Calculated properties

Crystal	Symmetry	Case	Method	Mean atomic volume [Å³ per atom]	observed
VLaO4	I41/a, #88	initial space group I41/a	BEEF-vdW	14	VLaO4 (P21/c): volume = 13.91 Å³/atom (diffraction)